Compound  Symmetry  System  Functional  Remark  Maximum spin magnetic moment on a single atom [μ_B]  lab value
K3MnNiO4  Cmcm  -  r2SCAN meta-GGA  -  3.590  -
Ge₂MoCrTe₆  -  2D form  r2SCAN meta-GGA  -  3.091  -
CaCo₂C₂O₇  R32, no. 155  -  r2SCAN meta-GGA  -  2.510  -
Sr₂MoCrO₆  P1̄, no. 2  -  PBE+U  -  2.840  -
MnTe  I4̄m2, no. 119  -  WC  -  4.051  MnTe (NiAs type, P63/mmc): ordered moment = 5 μB (for Mn)
SbFeO₃  R3c, no. 161  opposite spins on successive (0001) layers  DFT-LDA  -  3.320  -
RbNiInF₆  Imma, no. 74  -  PBE+U  -  1.840  -
FeI₂  -  2D form  HSE06 hybrid DFT  -  3.551  -
Co₃Sn₂S₂  R3̄m, no. 166  under biaxial strain of +1% in the (0001) plane, other dimensions fixed  DFT (PBEsol)  -  0.352  unstrained Co3Sn2S2 (rhombohedral shandite-type kagome, R-3m): ordered moment = 0.269 μB (for Co, 2 K, neutron powder diffraction)
VAsH  Cmmm, no. 65  -  DFT (PBEsol)  not the ground state; doubtful: differences from other cells or methods may come from unequal k-meshes, smearings or other settings  0.798  -
K₃Cr₂F₉  P6₃/mmc, no. 194  -  r2SCAN meta-GGA  -  2.840  -
AgV₂Sb₃  P4̄m2, no. 115  constrained to the AgHf₂Sb₃ lattice  DFT (PBE)  -  1.287  -
HoAgSe₂  I4₁/amd, no. 141  -  RPBE+D3+U  -  3.497  -
SrMn₄InO₇  Cmc2₁, no. 36  -  r2SCAN meta-GGA  -  4.340  -
CdMn3Te4  P-3m1  at 1.5 GPa  RPBE  -  4.097  -
NaLiMn₂O₄  P2, no. 3  under uniaxial strain of -3% in the [001] direction  PBE+U  -  3.726  -